According to WC, LiScCoH₅ [P4/nmm, tetragonal] has a computed minimum direct band gap of 0.162 eV.
According to PBEsol, InGa₂N₃ [I4̄m2, tetragonal] (-2% (001) biaxial strain) has a computed minimum direct band gap of 0.670 eV.
At the HSE06@PBE level, WMo₃O₁₂ [Pm, monoclinic] (-1.5% biaxial (001) strain at constant perpendicular cell length) shows a computed minimum direct band gap of 3.614 eV.
In the lab, YN (Fm-3m) shows a smallest direct gap of 1.45 eV (powder, optical absorption edge). At the PW91 level, rock-salt YN shows a computed minimum direct band gap of 0.618 eV.
According to HSE06@PBE, ZrSi₂O₆ [C222, orthorhombic] (pressurized to 1.5 GPa) has a computed minimum direct band gap of 7.050 eV.
Measurements on unstrained GeO2 (rutile, P42/mnm) find a band gap of 4.68 eV. At the PBEsol level, rutile GeO₂ [P4₂/mnm, tetragonal] (-1% (100) biaxial strain) shows a computed minimum direct band gap of 1.764 eV.
As measured, SrIBr (Pnma) has an optical gap of 5.7 eV (78 K). At the GW (G₀W₀@PBE) level, SrIBr [P4/nmm] shows a computed minimum direct band gap of 5.074 eV.
At the AM05 level, WMo₃Se₅Te₃ [P3m1, trigonal] shows a computed minimum direct band gap of 0.663 eV.
According to PBEsol, Ga₇AlP₈ [P4̄m2, tetragonal] (-2.4% (001) biaxial strain) has a computed minimum direct band gap of 1.502 eV.
According to r²SCANh, anti-Ruddlesden-Popper Sr4Sb2O [I4/mmm] has a computed minimum direct band gap of 1.959 eV.
According to PBEsol+D3, MgZnSe₂ [P3m1, trigonal] has a computed minimum direct band gap of 1.819 eV.
According to LDA, SnGeSeTe [R3m, rhombohedral] (+0.5% (112̄0) biaxial strain) has a computed minimum direct band gap of 0.387 eV.
According to LDA, NbVO₅ [Pnma, orthorhombic] (+3.6% (001) biaxial strain) has a computed minimum direct band gap of 1.780 eV.
According to PBEsol, KLiTa2O6 [C2] (+2% biaxial strain in the (010) plane, other dimensions held) has a computed minimum direct band gap of 4.262 eV.
When unstrained HfO2 (monoclinic, P21/c) is measured, the smallest direct gap is 5.61 eV (powder, 300 K, diffuse reflectance). At the HSE06@PBE level, HfO₂ [P4₂/nmc, tetragonal] (-3% (110) biaxial strain) shows a computed minimum direct band gap of 6.311 eV.
At the GW (G₀W₀@PBE) level, ZrNBr [Pmmn, orthorhombic] shows a computed minimum direct band gap of 2.884 eV.